Computed values

GGA-PBEsol gives NaLaMn₂O₆ (space group No. 123) (treated as non-magnetic) a theoretical energy band gap of 0.00 eV.
HSE06@PBE predicts that InGa₃O₆ (space group No. 148) (R3̄ configuration, 12% heteroatomic pairs) has a theoretical energy band gap of 3.74 eV. In the lab, In0.5Ga1.5O3 (alloy, monoclinic beta-Ga2O3 type (dominant), C2/m) shows a band gap of 4.55 eV (film).